| Crystal | Symmetry | Case | Functional | Remark | Result | observed |
|---|---|---|---|---|---|---|
| Cu1 Ge1 N1 O1 | Pmmn, #59 | - | HSE06 | without LO-TO splitting | highest Γ-point phonon frequency 912 cm⁻¹ | - |
| yttrium nitride Y3N2 | C2/m, #12 | - | LDA | - | theoretical electronic band gap 0.0 eV | - |
| barium lanthanum selenide Ba3La4Se9 | R3, #146 | - | HSE06 | - | theoretical direct band gap 2.915 eV | - |
| Co4Ni2AlIn5 intermetallic | I4/mmm, #139 | - | vdW-DF-cx | - | formation energy per atom 0.0 eV/atom | - |
| cobalt aluminum silicide CoAlSi | F-43m, #216 | - | MACE-MPA-0 (machine-learned potential) | - | longitudinal acoustic velocity (polycrystalline average) 6.614 km/s; polycrystalline shear wave velocity 3.242 km/s; θD^el 450.9 K | - |
| InAl4P3Bi2 | R3m | - | HSE06 | - | effective mass of electrons 0.09 m_0 | - |
| C3 Ge2 Si4 Sn1 | Cm, #8 | - | PET-OMAD-S (machine-learned potential) | - | modulus of rigidity (Hill average) 78.21 GPa; VRH-averaged elastic modulus E 195.0 GPa; Hill-averaged Poisson ratio 0.247; Vickers hardness HV from an empirical formula 11.81 GPa; longitudinal acoustic velocity (polycrystalline average) 7.104 km/s; polycrystalline shear wave velocity 4.120 km/s | - |
| magnesium cadmium zinc selenide MgCd3Zn2Se6 | P3m1, #156 | under biaxial strain of +0.8% in the (11-20) plane | r²SCAN | without LO-TO splitting | highest Γ-point phonon frequency 308 cm⁻¹ | - |
| BaPtZnAl2 intermetallic | I4mm, #107 | - | HSE06 | - | D(E) averaged from about 0.2 eV below to about 0.2 eV above EF 0.562 states/eV per atom | - |
| Zn3InAlS6 | R3m | - | r2SCAN+D3(BJ)-ATM | - | V/N 20 A^3/atom | - |
| Ti3IrPdIn3 intermetallic | P-6, #174 | - | PET-MAD-S 1.6 (machine-learned potential) | - | formation energy per atom -0.5 eV/atom | - |
| Zn2Sn intermetallic | Fm-3m, #225 | - | MS-B86bl | - | V/N 22 A^3/atom | - |
| wurtzite boron monoarsenide | - | [0001] axis strained uniaxially by -3% | HSE06 | - | theoretical direct band gap 2.677 eV | unstrained BAs (zinc blende, F-43m): smallest direct gap 4.12 eV (300 K, spectroscopic ellipsometry) |
| Sn3S2BrCl | Cm | - | LDA | doubtful: it relaxed to a cell whose proportions differ from the given one's by over 8% | orientationally averaged effective hole mass (harmonic average) 0.343 m_0 | - |
| magnesium lead tin telluride Mg2PbSnTe4 | Pmm2, #25 | - | SCAN+rVV10 | doubtful: it includes the strain energy of another functional's geometry | formation energy per atom -0.6 eV/atom | - |
| Ca5 S1 Se1 Te3 | Cm, #8 | - | HSE06 | - | theoretical direct band gap 2.795 eV | - |
| Al3 As2 P1 | Imm2, #44 | under biaxial strain of -1.5% in the (001) plane | PBEsol | - | theoretical electronic band gap 1.2 eV | - |
| TiNiPd2 intermetallic | P4/mmm, #123 | pressurized to 3 GPa | PET-OMat-S (machine-learned potential) | without LO-TO splitting | highest Γ-point phonon frequency 229 cm⁻¹ | - |
| scandium aluminum oxide Sc3AlO | Pmmm, #47 | - | optB88-vdW | doubtful: it includes the strain energy of another functional's geometry | formation energy per atom -1.6 eV/atom | - |
| ZrRh2Li intermetallic | P4/mmm, #123 | - | PET-OMat-S (machine-learned potential) | without LO-TO splitting | highest Γ-point phonon frequency 431 cm⁻¹ | - |
| Al4GaN5 | Immm | - | HSE06 | without LO-TO splitting | highest Γ-point phonon frequency 810 cm⁻¹ | - |
| Ga2 S1 Te2 | Imm2, #44 | pressurized to 4 GPa | HSE06 | - | theoretical electronic band gap 1.9 eV | - |
| Mg2Pb3S5 | R-3m | +2% uniaxial strain along [1-100] | LDA | - | E_strain 2.160 meV atom⁻¹; tension-positive uniaxial stress 1.587 GPa | - |
| iron lead germanide Fe3PbGe2 | P-6m2, #187 | in the Fe3Sn2Pb lattice | HSE06 | - | lowest ω_opt(Γ) (< 0 if imaginary) 71.05 cm⁻¹ | - |
| Ga2AlNAs2 | I-4m2 | - | PBEsol | - | V/N 18 A^3/atom | - |
| Mg6Ir2Au intermetallic | P-3m1, #164 | - | PBEsol | - | V/N 17 A^3/atom | - |
| Br5 Na2 S1 Ta1 | I4mm, #107 | - | PBEsol | doubtful | orientationally averaged effective hole mass (harmonic average) 1.293 m_0 | - |
| Mg2 O1 S3 Sn1 | Cm, #8 | - | PBEsol | without LO-TO splitting | highest Γ-point phonon frequency 558 cm⁻¹ | - |
| strontium pyroniobate | C2/m, #12 | - | LDA | doubtful | orientationally averaged effective hole mass (harmonic average) 1.690 m_0 | - |
| ScZn2 intermetallic | P-3m1, #164 | - | HSE06 | - | lowest ω_opt(Γ) (< 0 if imaginary) 94.06 cm⁻¹ | - |
| ordered Ti3In0.5Ga0.5 | P-6m2, #187 | - | MACE-MPA-0 (machine-learned potential) | - | bulk modulus K 119 GPa | - |
| HfAuCu4 intermetallic | F-43m, #216 | under biaxial strain of -1% in the (001) plane | r2SCAN+SOC | - | V/N 13 A^3/atom | - |